Task: estimate the PBE result for Mn2SO4 (space group P2/c) (in the unit cell of Zn2SO4) (remark: doubtful).
Answer: density of electronic states g(E) within roughly 0.4 eV on either side of the Fermi level 0.127 states/eV per atom and spin polarization near E_F -52.34 %

Q: What does HSE06 give for BaSrHfZrO6 (space group P42/mmc) (remark: doubtful: it includes the strain energy of another functional's geometry)?
A: The relative energy vs. F-43m ordering is 0.109 meV/atom.

Q: What does PBE give for Ba2Bi2O2Se3 (space group C2/m) (+1.5% axial strain along [010] at fixed cross-section)?
A: The electron band mass is 0.33 m_0.

Task: estimate the PBEsol result for ZrMoN2 (space group P-3m1) (on the lattice of NbMoN2).
Answer: mean nearest-neighbour (NN) spacing 2.162 Å and mean distance d_avg of the 6 nearest atoms from the Zr site 2.241 Å

Task: estimate the PBEsol result for tantalum manganese cobalt carbide (Ta6MnCoC8) (space group C2/m) (biaxially strained by -1% in the (100) plane).
Answer: atomic volume 10.0 Å^3/atom

Q: What does MACE-MPA-0 (machine-learned potential) give for zinc-blende ZnS (space group F-43m)?
A: The energy difference ΔE with respect to the P63mc phase is -1.24 meV/atom.

Q: What does PBE give for L10 CoPt (space group P4/mmm) (NM calculation)?
A: The c-axis resistivity–mean free path product is 3.094 10⁻¹⁶ Ω m² and the energy difference ΔE relative to the calculation started from ferromagnetic (FM) order is 324.8 meV per Co atom.

Q: What does r2SCAN give for Hf3ZrSe8 (space group Amm2) (-1% biaxial strain in the (001) plane)?
A: The computed E_gap is 0.43 eV.

Task: estimate the LDA result for Zn2Hg2Se3Te (space group Pm) (+1.2% uniaxial deformation along [100]).
Answer: atomic volume 26.6 Å^3/atom

Task: estimate the MACE-MPA-0 (machine-learned potential) result for Co2Ir2NiCu3 (space group P1) (+1.6% biaxial strain in the (001) plane).
Answer: strain energy 7.165 meV/atom and average in-plane normal stress (+ tensile, − compressive) 5.555 GPa

Q: What does Stillinger-Weber (force field) give for ordered Hg0.5Zn0.5Te (space group P-4m2)?
A: The bulk modulus B_0 is 47 GPa.

Task: estimate the PBE result for MgZnO2 (space group P-4m2).
Answer: computed E_gap 2.15 eV
In the lab, MgZnO2 (alloy, P63mc) shows a band gap of 4.5 eV (film).

Task: estimate the HSE06 result for lead tin titanium oxide (Pb2SnTiO6) (space group P4/mmm).
Answer: computed minimum direct energy gap 3.034 eV

Q: What does SevenNet-0 (machine-learned potential) give for the Mo-Pt-Ni compound Mo6PtNi (space group P4/mmm) (remark: doubtful: it relaxed to a cell whose proportions differ from the given one's by over 8%; without LO-TO splitting)?
A: The highest optical phonon frequency at Γ is 201 1/cm.

Q: What does PBE give for hafnium vanadium nitride (HfVN2) (space group P4/mmm) (remark: doubtful: it includes the strain energy of another functional's geometry)?
A: The formation enthalpy is -1.29 eV atom⁻¹.

Q: What does r2SCAN give for SnCN2 (space group R-3m) (remark: without LO-TO splitting)?
A: The highest optical phonon frequency at Γ is 1914 1/cm.

Q: What does PET-OMat-S (machine-learned potential) give for Sn4SSe2Te (space group Pmmm)?
A: The atomic volume is 28.3 Å^3/atom.

Task: estimate the PBE+D3(BJ) result for Zn2SSe (space group P3m1).
Answer: electron band mass 0.15 m_0

Task: estimate the PBE+D3(BJ) result for NbSSe (space group R3m) (in the unit cell of ReSSe).
Answer: density of electronic states g(E) within roughly 0.2 eV on either side of the Fermi level 1.055 states/eV per atom and mean carrier speed at the Fermi energy 1.946 10⁵ m/s

Task: estimate the PW91 result for CuPt-ordered Ga0.5Al0.5As (biaxially strained by -1% in the (0001) plane).
Answer: atomic volume 23.3 Å^3/atom

Q: What does HSE06@PBE give for zirconium tin carbide (ZrSnC2) (space group P-4m2)?
A: The computed E_gap is 1.26 eV.

Q: What does PBE give for ordered Ge1.5Si1.5N4 (space group R3)?
A: The atomic volume is 10.8 Å^3/atom.

Task: estimate the SevenNet-0 (machine-learned potential) result for PbFeCO2 (space group P4/mmm).
Answer: frequency of the lowest Γ-point optical mode (negative values denote imaginary frequencies) -146.6 1/cm

Q: What does MACE-MPA-0+D3(BJ) (machine-learned potential) give for In4TeSe2S (space group R3m) (biaxially strained by -0.75% in the (0001) plane)?
A: The atomic volume is 30.1 Å^3/atom.

Task: estimate the SevenNet-l3i5+D3(BJ) (machine-learned potential) result for 2H-PbI2 (space group P-3m1) (-3.6% biaxial strain in the (0001) plane, other dimensions held).
Answer: strain energy 11.74 meV/atom and average in-plane normal stress (+ tensile, − compressive) -1.374 GPa

Q: What does PBEsol give for barium strontium titanium oxide (BaSr2Ti3O9) (space group P-3m1) (biaxially strained by +0.75% in the (0001) plane)?
A: The strain energy is 1.432 meV/atom and the average in-plane normal stress (+ tensile, − compressive) is 2.785 GPa.

Q: What does MACE-MPA-0 (machine-learned potential) give for RbKAs2F12 (space group P-1) (biaxially strained by -1.6% in the (001) plane)?
A: The strain energy is 0.559 meV/atom and the average in-plane normal stress (+ tensile, − compressive) is -0.376 GPa.

Q: What does PBEsol give for lithium tungsten oxide (LiW2O4) (space group Fd-3m)?
A: The density of electronic states g(E) within roughly 0.4 eV on either side of the Fermi level is 0.393 states/eV per atom.

Q: What does PBE give for Ti4VCN4 (space group R3m) (biaxially strained by -0.75% in the (0001) plane)?
A: The atomic volume is 9.4 Å^3/atom.

Task: estimate the MEAM (force field) result for the Mn-Fe-Ni compound MnFe2Ni9 (space group P-3m1) (+1.5% uniaxial deformation along [11-20]).
Answer: strain energy 1.655 meV/atom and uniaxial stress σ (positive in tension) 3.071 GPa

Q: What does PBEsol give for diamond cubic Si (space group Fd-3m)?
A: The atomic volume is 20.1 Å^3/atom.
Experimentally, it has a volume of 20.02 Å³/atom (298 K, diffraction).

Task: estimate the r2SCAN result for Mg2CdIn2SiO8 (space group Cm) (biaxially strained by -1.6% in the (001) plane).
Answer: lattice parameter along the a axis 17.06 Å, lattice constant b 3.237 Å, lattice parameter c 6.029 Å, density 5.490 g/cm^3, mean nearest-neighbour (NN) spacing 1.919 Å and minimum first-shell distance around Si 1.661 Å